Relaxed structures from a DFT study of Fe on Hf's site in HfO2 (Pca21)

They can include metastable forms and reference structures, such as a clean host or a free molecule. Learned potentials proposed many of the starting structures, and made any amorphous part.

A periodic cell (FeHf31O64, charge -3, atomic moments summing to 3 μB), relaxed in r2SCAN with forces of up to 0.21 eV/Å left:
96
Lattice="10.4923 0 0 5.2462 -10.0601 0 5.2462 0 -10.1175" pbc="T T T"
Hf 13.256 -6.222 -10.107
Hf 18.587 -6.235 -10.113
Hf 15.92 -3.871 -10.086
Hf 10.649 -3.85 -10.104
Hf 8.027 -1.151 -10.096
Hf 13.293 -1.157 -10.09
O 14.517 -9.882 -8.857
O 11.857 -0.21 -8.866
O 19.694 -9.895 -8.846
O 11.894 -5.223 -8.836
O 17.14 -5.238 -8.83
O 9.273 -4.83 -8.84
O 14.521 -4.844 -8.833
O 6.673 -0.254 -8.793
O 16.439 -7.904 -8.297
O 8.562 -7.18 -8.275
O 13.821 -7.217 -8.315
O 5.935 -2.871 -8.273
O 11.198 -2.864 -8.285
O 8.59 -2.198 -8.26
O 13.82 -2.2 -8.282
O 11.215 -7.871 -7.991
Hf 12.879 -8.893 -7.593
Hf 18.22 -8.914 -7.638
Hf 15.562 -6.211 -7.589
Hf 7.681 -3.867 -7.572
Hf 12.94 -3.864 -7.565
Hf 10.305 -1.171 -7.587
Hf 5.078 -1.108 -7.638
Hf 10.307 -6.216 -7.54
O 14.332 -9.879 -6.335
O 9.092 -9.848 -6.317
O 6.427 -5.213 -6.303
O 11.694 -5.212 -6.288
O 9.048 -4.838 -6.287
O 14.316 -4.836 -6.31
O 6.452 -0.2 -6.288
O 11.727 -0.2 -6.35
O 7.184 -7.885 -5.823
O 15.027 -7.195 -5.797
O 7.167 -2.851 -5.756
O 4.538 -2.157 -5.764
O 9.801 -2.165 -5.759
O 9.792 -7.165 -5.688
O 12.414 -2.855 -5.748
O 12.462 -7.931 -5.642
Hf 15.928 -8.882 -5.093
Hf 10.669 -8.876 -5.046
Hf 8.019 -6.225 -5.008
Hf 13.295 -6.202 -5.029
Hf 5.414 -3.834 -5.035
Hf 10.663 -3.841 -5.009
Hf 8.05 -1.161 -5.044
Hf 13.3 -1.155 -5.046
O 9.285 -9.885 -3.8
O 14.531 -9.831 -3.813
O 6.697 -5.151 -3.783
O 11.916 -5.208 -3.771
O 9.3 -4.841 -3.764
O 14.544 -4.845 -3.778
O 6.664 -0.188 -3.775
O 11.877 -0.148 -3.831
O 5.982 -7.784 -3.394
O 8.586 -2.174 -3.267
O 11.176 -7.898 -3.205
O 8.572 -7.208 -3.221
O 13.807 -7.186 -3.233
O 5.945 -2.829 -3.228
O 11.194 -2.844 -3.211
O 3.319 -2.17 -3.237
Hf 12.949 -8.886 -2.517
Hf 5.065 -6.231 -2.464
Hf 10.308 -6.212 -2.504
Hf 7.707 -3.828 -2.505
Hf 12.93 -3.839 -2.488
Hf 5.062 -1.143 -2.514
Hf 10.329 -1.096 -2.457
Hf 7.598 -8.881 -2.45
O 14.206 -9.977 -1.328
O 9.115 -9.82 -1.255
O 6.446 -5.181 -1.255
O 11.7 -5.235 -1.255
O 3.838 -4.79 -1.251
O 1.415 -0.431 -1.323
O 6.422 -0.184 -1.259
O 9.064 -4.843 -1.248
O 7.17 -7.827 -0.775
O 4.489 -7.153 -0.765
O 12.397 -7.903 -0.696
O 9.799 -7.172 -0.685
O 7.155 -2.849 -0.7
O 4.539 -2.154 -0.702
O 9.79 -2.199 -0.694
O 1.948 -2.933 -0.633
Fe 5.409 -8.993 -0.289
Hf 10.645 -8.888 -0.004

A periodic cell (FeHf31O64, charge +4), relaxed in HSE06 with forces of up to 0.27 eV/Å left:
96
Lattice="10.4923 0 0 5.2462 -10.0601 0 5.2462 0 -10.1175" pbc="T T T"
Hf 15.963 -8.88 -10.073
Hf 13.315 -6.226 -10.087
Hf 13.226 -1.298 -10.083
Hf 18.419 -6.166 -10.035
Hf 8.174 -1.318 -9.976
Fe 10.752 -8.653 -9.825
O 20.031 -9.71 -8.965
O 6.715 -0.108 -9.042
O 14.506 -4.855 -8.876
O 9.252 -4.814 -8.854
O 14.665 -9.933 -8.83
O 11.891 -5.265 -8.836
O 17.111 -5.178 -8.84
O 12.056 -0.133 -8.79
O 16.483 -7.827 -8.354
O 6.033 -2.795 -8.382
O 11.267 -2.833 -8.387
O 11.211 -7.922 -8.271
O 13.851 -7.229 -8.325
O 8.559 -7.143 -8.258
O 13.89 -2.139 -8.347
O 8.659 -2.171 -8.199
Hf 13.048 -8.936 -7.611
Hf 12.961 -3.849 -7.586
Hf 5.137 -1.143 -7.641
Hf 18.192 -8.802 -7.486
Hf 15.564 -6.184 -7.55
Hf 10.309 -6.14 -7.55
Hf 7.693 -3.85 -7.545
Hf 10.44 -1.194 -7.49
O 9.117 -9.863 -6.392
O 6.518 -0.194 -6.414
O 14.374 -9.862 -6.312
O 6.471 -5.196 -6.323
O 11.733 -5.206 -6.325
O 9.119 -4.822 -6.329
O 14.333 -4.84 -6.334
O 11.731 -0.147 -6.204
O 12.42 -7.9 -5.827
O 9.774 -7.199 -5.802
O 15.047 -7.198 -5.758
O 7.166 -2.852 -5.779
O 12.399 -2.812 -5.847
O 4.55 -2.132 -5.833
O 7.143 -7.866 -5.731
O 9.819 -2.154 -5.723
Hf 10.675 -8.896 -5.124
Hf 8.053 -6.178 -5.07
Hf 13.281 -6.216 -5.073
Hf 10.692 -3.866 -5.063
Hf 5.403 -3.797 -5.069
Hf 8.042 -1.161 -5.084
Hf 15.885 -8.865 -4.968
Hf 13.309 -1.168 -5.043
O 14.496 -9.894 -3.767
O 9.273 -9.838 -3.813
O 6.64 -5.223 -3.811
O 11.924 -5.24 -3.781
O 9.284 -4.843 -3.802
O 14.522 -4.826 -3.821
O 6.619 -0.202 -3.838
O 11.918 -0.225 -3.57
O 11.202 -7.868 -3.317
O 8.583 -7.172 -3.266
O 11.236 -2.91 -3.281
O 3.371 -2.224 -3.323
O 8.574 -2.216 -3.287
O 5.993 -7.871 -3.188
O 13.884 -7.224 -3.247
O 5.964 -2.88 -3.234
Hf 5.115 -6.14 -2.659
Hf 12.858 -8.839 -2.614
Hf 10.265 -1.322 -2.614
Hf 7.779 -8.823 -2.546
Hf 10.333 -6.181 -2.54
Hf 7.705 -3.895 -2.547
Hf 12.974 -3.876 -2.529
Hf 5.043 -1.202 -2.535
O 8.907 -10.03 -1.273
O 14.232 -9.904 -1.251
O 6.467 -5.381 -1.251
O 3.847 -5.043 -1.264
O 9.086 -4.881 -1.263
O 6.45 -0.188 -1.256
O 15.608 -9.707 -1.164
O 11.685 -5.183 -1.235
O 12.438 -7.843 -0.774
O 9.68 -7.337 -0.81
O 1.868 -2.746 -0.818
O 4.555 -2.296 -0.755
O 9.752 -2.161 -0.775
O 7.175 -2.948 -0.734
O 7.056 -8.145 -0.553
O 4.653 -7.409 -0.262
Hf 5.441 -3.947 -0.001
Hf 10.644 -3.825 -0.007

A periodic cell (FeHf31O64, charge +4, net moment 2 μB), relaxed in HSE06 with forces of up to 0.24 eV/Å left:
96
Lattice="10.4923 0 0 5.2462 -10.0601 0 5.2462 0 -10.1175" pbc="T T T"
Hf 15.934 -8.878 -10.088
O 9.801 -7.361 -10.091
Hf 13.305 -6.223 -10.105
Hf 18.423 -6.169 -10.105
Hf 13.236 -1.277 -10.082
Hf 8.189 -1.329 -9.993
Fe 10.804 -8.751 -9.684
O 6.677 -0.085 -9.073
O 19.919 -9.757 -8.888
O 17.124 -5.196 -8.858
O 14.513 -4.859 -8.88
O 9.24 -4.805 -8.862
O 14.629 -9.925 -8.822
O 11.896 -5.271 -8.847
O 11.985 -0.189 -8.795
O 16.506 -7.85 -8.366
O 11.244 -2.875 -8.351
O 6.029 -2.797 -8.386
O 8.577 -7.184 -8.326
O 13.859 -7.235 -8.34
O 13.871 -2.154 -8.335
O 11.233 -7.974 -8.157
O 8.641 -2.161 -8.205
Hf 13.086 -8.931 -7.569
Hf 15.579 -6.2 -7.568
Hf 10.337 -6.12 -7.584
Hf 7.698 -3.862 -7.562
Hf 12.969 -3.859 -7.581
Hf 5.108 -1.173 -7.604
Hf 18.195 -8.911 -7.523
Hf 10.424 -1.209 -7.503
O 9.124 -4.84 -6.35
O 6.528 -0.204 -6.425
O 9.111 -9.884 -6.344
O 14.395 -9.876 -6.299
O 6.479 -5.2 -6.341
O 11.738 -5.218 -6.333
O 14.345 -4.855 -6.342
O 11.745 -0.169 -6.214
O 7.161 -7.864 -5.809
O 12.454 -7.914 -5.798
O 9.784 -7.204 -5.847
O 15.053 -7.208 -5.772
O 7.174 -2.856 -5.787
O 12.422 -2.833 -5.823
O 4.548 -2.146 -5.819
O 9.821 -2.163 -5.729
Hf 10.676 -8.893 -5.13
Hf 8.063 -6.194 -5.092
Hf 13.295 -6.213 -5.068
Hf 10.697 -3.861 -5.064
Hf 5.424 -3.81 -5.079
Hf 8.048 -1.168 -5.077
Hf 15.912 -8.862 -4.98
Hf 13.304 -1.174 -5.013
O 14.512 -9.878 -3.771
O 9.285 -9.831 -3.792
O 6.66 -5.208 -3.829
O 11.931 -5.227 -3.791
O 9.294 -4.839 -3.811
O 14.536 -4.821 -3.833
O 6.625 -0.199 -3.844
O 11.931 -0.201 -3.561
O 11.206 -7.851 -3.346
O 6.026 -7.835 -3.251
O 8.596 -7.174 -3.299
O 11.24 -2.882 -3.286
O 3.377 -2.213 -3.297
O 8.581 -2.196 -3.276
O 13.897 -7.206 -3.222
O 5.97 -2.871 -3.242
Hf 5.139 -6.125 -2.675
Hf 12.859 -8.832 -2.62
Hf 10.335 -6.18 -2.552
Hf 10.265 -1.285 -2.592
Hf 7.778 -8.792 -2.527
Hf 7.714 -3.882 -2.549
Hf 12.971 -3.868 -2.541
Hf 5.061 -1.188 -2.54
O 8.898 -10.013 -1.257
O 6.474 -5.337 -1.274
O 11.686 -5.17 -1.255
O 3.86 -5.026 -1.283
O 9.089 -4.875 -1.269
O 6.436 -0.176 -1.259
O 14.186 -9.887 -1.245
O 15.568 -9.637 -1.181
O 12.367 -7.824 -0.81
O 9.642 -7.347 -0.844
O 1.873 -2.749 -0.819
O 9.764 -2.145 -0.761
O 7.175 -2.932 -0.729
O 4.562 -2.276 -0.739
O 6.984 -8.063 -0.561
Hf 5.444 -3.944 -0.003
Hf 10.64 -3.826 -0.011

A periodic cell (FeHf31O64, charge +3, net moment 1 μB), relaxed in HSE06 with forces of up to 0.16 eV/Å left:
96
Lattice="10.4923 0 0 5.2462 -10.0601 0 5.2462 0 -10.1175" pbc="T T T"
Hf 15.957 -8.878 -10.066
Hf 13.297 -6.242 -10.096
Hf 10.697 -3.922 -10.104
Hf 13.25 -1.26 -10.069
Hf 18.457 -6.174 -10.027
Hf 8.168 -1.321 -9.983
Fe 10.812 -8.782 -9.787
O 6.679 -0.077 -9.061
O 19.925 -9.745 -8.928
O 14.519 -4.85 -8.866
O 14.632 -9.916 -8.84
O 11.905 -5.253 -8.839
O 17.127 -5.172 -8.832
O 9.275 -4.817 -8.845
O 12.002 -0.157 -8.794
O 16.502 -7.833 -8.363
O 6.035 -2.777 -8.384
O 11.256 -2.843 -8.353
O 11.225 -7.899 -8.254
O 13.867 -7.219 -8.326
O 13.877 -2.153 -8.333
O 8.566 -7.125 -8.229
O 8.649 -2.165 -8.204
Hf 13.031 -8.897 -7.596
Hf 15.581 -6.184 -7.561
Hf 12.964 -3.858 -7.579
Hf 5.104 -1.138 -7.63
Hf 18.238 -8.828 -7.539
Hf 10.321 -6.168 -7.548
Hf 7.698 -3.855 -7.538
Hf 10.43 -1.18 -7.503
O 9.117 -9.865 -6.352
O 6.515 -0.193 -6.42
O 14.376 -9.863 -6.329
O 6.473 -5.195 -6.314
O 11.741 -5.214 -6.319
O 9.113 -4.822 -6.316
O 14.343 -4.841 -6.326
O 11.744 -0.163 -6.221
O 7.166 -7.875 -5.764
O 12.438 -7.908 -5.798
O 9.795 -7.189 -5.772
O 15.049 -7.206 -5.782
O 7.159 -2.853 -5.777
O 12.411 -2.83 -5.823
O 4.548 -2.139 -5.821
O 9.822 -2.154 -5.727
Hf 10.672 -8.899 -5.109
Hf 8.048 -6.189 -5.066
Hf 13.295 -6.212 -5.067
Hf 10.688 -3.87 -5.063
Hf 5.407 -3.809 -5.051
Hf 8.044 -1.157 -5.096
Hf 15.908 -8.867 -5.001
Hf 13.304 -1.169 -5.032
O 14.501 -9.888 -3.794
O 9.276 -9.84 -3.797
O 6.646 -5.22 -3.793
O 11.925 -5.245 -3.78
O 9.287 -4.842 -3.793
O 14.533 -4.846 -3.802
O 6.623 -0.208 -3.843
O 11.919 -0.225 -3.585
O 6.004 -7.856 -3.261
O 11.201 -7.875 -3.295
O 8.584 -7.175 -3.256
O 11.234 -2.914 -3.279
O 3.37 -2.226 -3.308
O 8.562 -2.211 -3.299
O 13.877 -7.225 -3.248
O 5.956 -2.873 -3.226
Hf 12.873 -8.854 -2.619
Hf 5.11 -6.177 -2.611
Hf 10.255 -1.315 -2.618
Hf 7.746 -8.806 -2.533
Hf 10.333 -6.182 -2.536
Hf 7.703 -3.886 -2.534
Hf 12.971 -3.883 -2.529
Hf 5.042 -1.19 -2.53
O 8.872 -10.029 -1.273
O 14.213 -9.936 -1.286
O 3.841 -4.991 -1.251
O 9.074 -4.891 -1.258
O 6.432 -0.172 -1.257
O 15.618 -9.751 -1.219
O 6.456 -5.333 -1.243
O 11.687 -5.19 -1.232
O 12.486 -7.858 -0.763
O 9.712 -7.323 -0.797
O 1.872 -2.75 -0.816
O 9.746 -2.187 -0.78
O 7.172 -2.915 -0.727
O 4.556 -2.263 -0.731
O 7.039 -8.057 -0.602
O 4.598 -7.386 -0.484
Hf 10.643 -3.83 -0.001

A periodic cell (FeHf31O64, charge +3, net moment 3 μB), relaxed in HSE06 with forces of up to 0.16 eV/Å left:
96
Lattice="10.4923 0 0 5.2462 -10.0601 0 5.2462 0 -10.1175" pbc="T T T"
Hf 15.946 -8.878 -10.078
Hf 13.304 -6.222 -10.098
Hf 10.696 -3.926 -10.106
Hf 13.239 -1.263 -10.078
Hf 18.491 -6.233 -10.033
Hf 8.163 -1.318 -9.981
Fe 10.773 -8.667 -9.806
O 6.667 -0.051 -9.088
O 19.907 -9.703 -8.931
O 14.521 -4.843 -8.864
O 14.621 -9.919 -8.833
O 11.902 -5.247 -8.835
O 17.133 -5.188 -8.846
O 9.264 -4.798 -8.836
O 11.994 -0.159 -8.799
O 16.485 -7.846 -8.355
O 6.038 -2.773 -8.394
O 11.21 -7.894 -8.285
O 13.849 -7.218 -8.328
O 11.255 -2.847 -8.348
O 13.873 -2.136 -8.332
O 8.552 -7.119 -8.206
O 8.639 -2.16 -8.199
Hf 13.052 -8.917 -7.601
Hf 15.58 -6.189 -7.565
Hf 10.303 -6.126 -7.551
Hf 12.965 -3.855 -7.574
Hf 5.1 -1.133 -7.643
Hf 18.221 -8.829 -7.533
Hf 7.69 -3.861 -7.549
Hf 10.429 -1.184 -7.506
O 9.119 -9.868 -6.361
O 6.515 -0.192 -6.438
O 14.373 -9.868 -6.324
O 6.468 -5.201 -6.317
O 11.739 -5.209 -6.32
O 9.113 -4.818 -6.318
O 14.342 -4.846 -6.318
O 11.742 -0.165 -6.22
O 12.428 -7.904 -5.826
O 9.797 -7.191 -5.787
O 15.047 -7.218 -5.783
O 7.161 -2.862 -5.775
O 12.414 -2.829 -5.821
O 4.555 -2.145 -5.832
O 7.168 -7.882 -5.749
O 9.825 -2.154 -5.726
Hf 10.673 -8.895 -5.118
Hf 8.05 -6.189 -5.065
Hf 13.302 -6.22 -5.064
Hf 10.691 -3.868 -5.058
Hf 8.044 -1.169 -5.091
Hf 15.908 -8.871 -4.993
Hf 5.406 -3.818 -5.043
Hf 13.311 -1.174 -5.036
O 14.507 -9.896 -3.79
O 9.281 -9.846 -3.801
O 6.65 -5.232 -3.789
O 11.933 -5.246 -3.784
O 14.545 -4.869 -3.785
O 9.294 -4.848 -3.793
O 6.623 -0.208 -3.847
O 11.926 -0.233 -3.578
O 11.202 -7.874 -3.317
O 8.591 -7.179 -3.266
O 11.239 -2.916 -3.276
O 3.38 -2.238 -3.317
O 8.57 -2.213 -3.295
O 6.007 -7.87 -3.243
O 13.878 -7.234 -3.237
O 5.965 -2.876 -3.227
Hf 12.863 -8.854 -2.612
Hf 5.117 -6.204 -2.565
Hf 10.26 -1.321 -2.611
Hf 7.764 -8.813 -2.543
Hf 10.343 -6.185 -2.533
Hf 7.705 -3.896 -2.535
Hf 12.982 -3.895 -2.525
Hf 5.044 -1.198 -2.53
O 8.885 -10.028 -1.272
O 14.208 -9.924 -1.278
O 6.488 -5.312 -1.25
O 9.094 -4.882 -1.257
O 6.436 -0.185 -1.262
O 15.6 -9.725 -1.208
O 11.703 -5.192 -1.242
O 3.849 -5 -1.237
O 12.4 -7.858 -0.777
O 9.682 -7.325 -0.805
O 1.871 -2.745 -0.823
O 9.751 -2.179 -0.772
O 7.172 -2.915 -0.725
O 4.554 -2.266 -0.726
O 7.058 -8.06 -0.607
O 4.639 -7.35 -0.396
Hf 10.661 -3.839 -0.011

A periodic cell (FeHf31O64, charge +2), relaxed in HSE06 with forces of up to 0.20 eV/Å left:
96
Lattice="10.4923 0 0 5.2462 -10.0601 0 5.2462 0 -10.1175" pbc="T T T"
Hf 15.919 -8.869 -10.099
Hf 13.333 -6.137 -10.057
Hf 10.682 -3.894 -10.11
Hf 15.883 -3.815 -10.108
Hf 8.075 -1.218 -10.098
Hf 13.282 -1.168 -10.111
Hf 18.371 -6.164 -10.024
Fe 11.064 -8.863 -9.942
O 19.906 -9.9 -8.965
O 14.57 -9.865 -8.856
O 9.256 -4.814 -8.85
O 6.678 -0.109 -8.882
O 11.898 -5.217 -8.817
O 17.123 -5.167 -8.81
O 14.52 -4.831 -8.846
O 11.955 -0.141 -8.833
O 16.517 -7.812 -8.354
O 8.653 -7.202 -8.379
O 11.212 -2.838 -8.353
O 11.253 -7.918 -8.35
O 13.871 -7.181 -8.273
O 5.985 -2.806 -8.333
O 13.841 -2.158 -8.293
O 8.585 -2.117 -8.292
Hf 13.022 -8.865 -7.551
Hf 18.246 -8.864 -7.596
Hf 10.327 -6.16 -7.569
Hf 7.712 -3.808 -7.555
Hf 12.945 -3.821 -7.556
Hf 10.374 -1.158 -7.573
Hf 5.083 -1.136 -7.614
Hf 15.584 -6.182 -7.535
O 9.111 -9.851 -6.355
O 6.509 -0.174 -6.356
O 14.388 -9.836 -6.326
O 6.48 -5.183 -6.31
O 11.706 -5.198 -6.295
O 9.102 -4.837 -6.33
O 14.333 -4.824 -6.316
O 11.741 -0.167 -6.299
O 7.174 -7.87 -5.801
O 12.416 -7.864 -5.802
O 9.785 -7.203 -5.817
O 7.166 -2.833 -5.778
O 12.398 -2.835 -5.783
O 9.794 -2.162 -5.807
O 4.539 -2.13 -5.777
O 15.06 -7.166 -5.726
Hf 10.669 -8.893 -5.081
Hf 8.055 -6.196 -5.064
Hf 5.419 -3.796 -5.071
Hf 13.293 -1.159 -5.057
Hf 8.06 -1.145 -5.075
Hf 15.928 -8.874 -5.035
Hf 13.275 -6.184 -5.04
Hf 10.664 -3.826 -5.022
O 14.526 -9.861 -3.834
O 9.259 -9.846 -3.802
O 6.65 -5.201 -3.804
O 11.911 -5.214 -3.763
O 9.279 -4.857 -3.794
O 14.515 -4.784 -3.804
O 6.638 -0.202 -3.811
O 11.902 -0.192 -3.727
O 11.18 -7.873 -3.295
O 3.318 -2.172 -3.263
O 8.607 -2.201 -3.312
O 5.965 -7.88 -3.182
O 8.548 -7.196 -3.238
O 13.87 -7.199 -3.233
O 5.955 -2.87 -3.233
O 11.21 -2.861 -3.221
Hf 5.123 -6.122 -2.68
Hf 12.915 -8.88 -2.564
Hf 7.711 -8.902 -2.528
Hf 10.309 -6.206 -2.526
Hf 7.719 -3.828 -2.536
Hf 12.932 -3.849 -2.51
Hf 5.057 -1.181 -2.533
Hf 10.268 -1.141 -2.496
O 14.11 -10.054 -1.424
O 9.012 -9.934 -1.268
O 9.071 -4.839 -1.258
O 6.445 -5.371 -1.228
O 11.66 -5.2 -1.226
O 3.857 -5.147 -1.241
O 6.35 -0.172 -1.243
O 1.102 -0.029 -1.142
O 12.434 -7.85 -0.763
O 4.496 -2.275 -0.765
O 9.716 -7.24 -0.747
O 1.916 -2.856 -0.728
O 7.161 -2.905 -0.731
O 9.772 -2.188 -0.744
O 7.17 -7.995 -0.498
O 4.622 -8.128 -0.431

A periodic cell (FeHf31O64, charge +2, net moment 2 μB), relaxed in HSE06 with forces of up to 0.22 eV/Å left:
96
Lattice="10.4923 0 0 5.2462 -10.0601 0 5.2462 0 -10.1175" pbc="T T T"
Hf 15.93 -8.882 -10.098
Hf 13.304 -6.169 -10.078
Hf 8.096 -1.23 -10.112
Hf 18.444 -6.19 -10.029
Fe 10.993 -8.954 -9.845
O 20.077 -9.858 -9.062
O 6.778 -0.085 -8.862
O 14.623 -9.887 -8.846
O 11.895 -5.224 -8.822
O 17.143 -5.187 -8.824
O 9.276 -4.826 -8.84
O 14.518 -4.817 -8.845
O 12.029 -0.111 -8.831
O 11.212 -7.929 -8.359
O 11.234 -2.825 -8.369
O 16.475 -7.817 -8.336
O 8.61 -7.18 -8.293
O 13.835 -7.172 -8.29
O 5.993 -2.814 -8.343
O 8.595 -2.137 -8.3
O 13.848 -2.111 -8.302
Hf 15.567 -6.168 -7.55
Hf 7.711 -3.824 -7.561
Hf 12.948 -3.815 -7.57
Hf 5.101 -1.179 -7.583
Hf 10.384 -1.174 -7.562
Hf 13.06 -8.85 -7.516
Hf 18.181 -8.803 -7.529
Hf 10.312 -6.155 -7.544
O 9.097 -9.857 -6.402
O 6.496 -0.171 -6.356
O 14.367 -9.868 -6.319
O 6.463 -5.195 -6.306
O 11.705 -5.185 -6.299
O 9.089 -4.844 -6.319
O 14.324 -4.819 -6.309
O 11.715 -0.16 -6.28
O 7.143 -7.861 -5.771
O 12.39 -7.856 -5.809
O 9.77 -7.21 -5.794
O 15.017 -7.204 -5.782
O 7.149 -2.844 -5.79
O 12.394 -2.823 -5.798
O 9.785 -2.18 -5.812
O 4.539 -2.137 -5.787
Hf 10.66 -8.895 -5.07
Hf 5.41 -3.821 -5.052
Hf 8.052 -1.174 -5.063
Hf 13.28 -1.153 -5.053
Hf 15.899 -8.877 -5.021
Hf 8.045 -6.192 -5.036
Hf 13.277 -6.183 -5.041
Hf 10.667 -3.828 -5.011
O 9.253 -9.856 -3.821
O 14.512 -9.874 -3.828
O 6.639 -5.219 -3.786
O 11.913 -5.22 -3.769
O 9.28 -4.868 -3.791
O 14.528 -4.832 -3.788
O 6.632 -0.211 -3.813
O 11.895 -0.203 -3.711
O 11.183 -7.888 -3.278
O 3.327 -2.19 -3.279
O 8.599 -2.219 -3.314
O 5.97 -7.883 -3.246
O 8.543 -7.207 -3.214
O 13.857 -7.218 -3.246
O 5.958 -2.867 -3.245
O 11.209 -2.868 -3.22
Hf 12.928 -8.908 -2.558
Hf 5.103 -6.185 -2.611
Hf 7.671 -8.887 -2.494
Hf 10.316 -6.219 -2.52
Hf 7.712 -3.851 -2.532
Hf 12.94 -3.862 -2.509
Hf 5.053 -1.176 -2.55
Hf 10.264 -1.153 -2.489
O 14.129 -10.048 -1.407
O 9.015 -9.923 -1.269
O 9.069 -4.858 -1.257
O 6.442 -5.311 -1.239
O 11.679 -5.225 -1.234
O 3.845 -5.051 -1.24
O 6.358 -0.184 -1.245
O 1.073 -0.09 -1.121
O 4.511 -2.256 -0.769
O 12.485 -7.874 -0.74
O 9.745 -7.24 -0.729
O 1.92 -2.861 -0.732
O 7.155 -2.888 -0.742
O 9.76 -2.22 -0.746
O 7.123 -7.956 -0.557
O 4.706 -7.624 -0.619
Hf 5.431 -3.891 0.001
Hf 10.647 -3.844 -0.007
Hf 8.028 -1.19 -0.032

A periodic cell (FeHf31O64, charge +1, net moment 3 μB), relaxed in HSE06 with forces of up to 0.11 eV/Å left:
96
Lattice="10.4923 0 0 5.2462 -10.0601 0 5.2462 0 -10.1175" pbc="T T T"
Hf 15.899 -8.877 -10.1
Hf 13.302 -6.155 -10.068
Hf 10.673 -3.877 -10.111
Hf 8.039 -1.201 -10.09
Hf 18.488 -6.237 -10.037
Fe 10.912 -8.785 -9.922
O 19.945 -9.79 -9.027
O 14.569 -9.878 -8.853
O 6.691 -0.074 -8.889
O 11.908 -5.204 -8.813
O 17.159 -5.203 -8.836
O 9.285 -4.817 -8.831
O 14.53 -4.821 -8.836
O 11.965 -0.142 -8.843
O 11.196 -7.879 -8.362
O 11.226 -2.828 -8.351
O 16.467 -7.845 -8.329
O 8.588 -7.16 -8.264
O 13.835 -7.178 -8.285
O 5.991 -2.808 -8.349
O 8.581 -2.142 -8.303
O 13.843 -2.111 -8.297
Hf 13.014 -8.871 -7.561
Hf 18.21 -8.846 -7.582
Hf 7.701 -3.834 -7.562
Hf 12.952 -3.813 -7.556
Hf 10.362 -1.167 -7.578
Hf 5.095 -1.126 -7.642
Hf 15.575 -6.188 -7.549
Hf 10.313 -6.141 -7.541
O 9.106 -9.855 -6.386
O 6.489 -0.175 -6.36
O 14.356 -9.862 -6.337
O 6.453 -5.197 -6.306
O 11.7 -5.183 -6.292
O 9.077 -4.841 -6.308
O 14.319 -4.831 -6.301
O 11.726 -0.178 -6.307
O 7.165 -7.882 -5.793
O 12.394 -7.861 -5.818
O 9.784 -7.201 -5.778
O 15.031 -7.205 -5.769
O 7.155 -2.852 -5.782
O 12.398 -2.832 -5.785
O 9.791 -2.175 -5.816
O 4.546 -2.147 -5.809
Hf 10.663 -8.895 -5.069
Hf 8.052 -1.173 -5.066
Hf 13.299 -1.16 -5.066
Hf 15.917 -8.891 -5.047
Hf 8.036 -6.211 -5.036
Hf 13.287 -6.198 -5.032
Hf 5.404 -3.823 -5.046
Hf 10.661 -3.826 -5.006
O 9.259 -9.864 -3.811
O 14.524 -9.873 -3.839
O 6.643 -5.229 -3.776
O 11.916 -5.224 -3.77
O 9.281 -4.874 -3.786
O 14.54 -4.853 -3.77
O 6.639 -0.21 -3.812
O 11.904 -0.215 -3.74
O 5.967 -7.887 -3.263
O 11.178 -7.885 -3.282
O 3.331 -2.207 -3.293
O 8.6 -2.231 -3.327
O 8.54 -7.213 -3.215
O 13.845 -7.221 -3.225
O 5.953 -2.866 -3.242
O 11.204 -2.875 -3.218
Hf 5.107 -6.218 -2.557
Hf 7.655 -8.901 -2.5
Hf 12.916 -8.909 -2.541
Hf 10.312 -6.217 -2.521
Hf 7.706 -3.857 -2.534
Hf 12.946 -3.874 -2.51
Hf 5.042 -1.186 -2.535
Hf 10.265 -1.151 -2.49
O 8.84 -0.037 -1.431
O 8.981 -9.94 -1.27
O 9.076 -4.846 -1.251
O 6.459 -5.289 -1.23
O 11.69 -5.23 -1.239
O 3.843 -5.032 -1.227
O 6.325 -0.17 -1.25
O 1.007 -0.005 -1.179
O 1.906 -2.837 -0.751
O 4.494 -2.248 -0.753
O 12.423 -7.883 -0.731
O 9.729 -7.234 -0.735
O 7.149 -2.876 -0.747
O 9.77 -2.212 -0.725
O 4.698 -7.566 -0.59
O 7.176 -7.962 -0.549
Hf 10.66 -3.851 -0.005
Hf 8.019 -1.183 -0.02
